Calculated properties

PW91 run on MoN (space group P63/mmc), point defect C_N, 1 in 16 (remark: doubtful: it includes the strain energy of another functional's geometry) finished: energy of substitution = 0.25 eV
PBE+D3(BJ) run on W2S3Te (space group Pmn21), two-dimensional (2D) nanosheet, 2 layers finished: cleavage energy = 0.65 J m-2
PBE+D3(BJ) run on ZnHg4CdSe6(010) surface (space group Cm), 6.4 Å film finished: IP = 5.45 eV
GGA-PBE run on HfSiO4 (space group I41md) finished: V/N = 10.3 Å^3/atom [expt.: HfSiO4 (I41/amd): volume 10.73 Å³/atom (diffraction)]
HSEsol run on ThCl4 (space group I41/amd) finished: calculated direct gap Eg,dir = 5.362 eV
GGA-PBE run on SnGe4 (space group C2/m) finished: density of electronic states g(E) within roughly 0.4 eV on either side of the Fermi level = 0.076 states/eV per atom
r²SCAN run on CsRbSnCl6 (space group F-43m) finished: CBM effective mass = 0.57 m_0
LDA run on m-GaTe, two-dimensional (2D) nanosheet, 1 layer (remark: doubtful: it includes the strain energy of another functional's geometry) finished: formation energy per atom = -0.29 eV per atom
BLYP run on BaCaF2Cl2 (space group P4mm), Se substituting for F, 1 in 8 finished: calculated widest band gap in the vicinity of the Fermi level = 2.831 eV, calculated gap between the highest occupied and lowest unoccupied levels = 0.566 eV
PBE+rVV10L run on AlFe(110) surface (space group Pm-3m), 8.1 Å film (remark: doubtful: it includes the strain energy of another functional's geometry) finished: surface energy = 2.21 J m-2
TPSS run on InAl5N6 (space group Pm) finished: V/N = 11.3 Å^3/atom
MACE-MPA-0 (machine-learned potential) run on TaTiO4 (space group I-4m2) finished: elastic constant C44 = 34.09 GPa
GGA-PBEsol run on Ga2AlP2As (space group P3m1), neutral As vacancy, 24-atom cell finished: average nearest-neighbor outward relaxation at the defect site = -0.213 Å, displacement d_max of the most displaced host atom = 0.227 Å
GGA-PBEsol run on Ge3Si (space group P3m1), As substituting for Ge (site 2 of 6), 4.17% As finished: a-axis lattice constant = 3.977 Å, lattice parameter c = 12.99 Å, average distance from the dopant site to its 4 nearest neighbors = 2.498 Å, atomic volume change ΔΩ/Ω0 = 0.417 %
rSCAN run on Si6GeC3Sn2 (space group Cm) (remark: doubtful: it includes the strain energy of another functional's geometry) finished: formation energy per atom = 0.37 eV per atom
r²SCAN run on VYO4 (space group I41/amd), point defect Vac_Y^{×}, 36-atom cell finished: average nearest-neighbor outward relaxation at the defect site = 0.075 Å, displacement d_max of the most displaced host atom = 0.128 Å
GGA-PBE run on PtTiSiGe(100) surface (space group Pmn21), 3.7 Å film finished: electron affinity = 4.06 eV
MACE-MPA-0 (machine-learned potential) run on ReTaS2Te2 (space group Imm2) finished: V/N = 23.3 Å^3/atom
GGA-PBE run on AlGaAsSb (space group Pmm2), point defect Ga_Al^{×}, 32-atom cell, from the pure elements finished: ΔEf = 0.13 eV
HSE03 run on Ru2GeSi(001) surface (space group P21), 9.5 Å film (remark: doubtful: the step to a band edge, which was taken from another method's bands, may not hold here) finished: IP = 4.82 eV
MACE-MPA-0 (machine-learned potential) run on HfZrMo4 (space group F-43m), neutral Zr-on-Hf antisite, 24-atom cell, from the pure elements finished: ΔEf = 0.13 eV
GGA-PBE run on L12 Ni3Si finished: V/N = 10.8 Å^3/atom
r²SCAN run on Si3CGe2 (space group I-4m2) finished: density of electronic states g(E) within roughly 0.4 eV on either side of the Fermi level = 0.081 states/eV per atom
GGA-PBEsol run on In2Pt (space group Fm-3m) finished: a-axis lattice constant = 6.373 Å, mass per unit volume = 10.90 g/cc, average nearest-neighbor distance ⟨dNN⟩ = 2.760 Å, minimum distance between any two atoms = 2.760 Å [expt.: a = 6.36 Å (CaF2 type), density 10.94 g/cm³ (damiaoite, given as specific gravity)]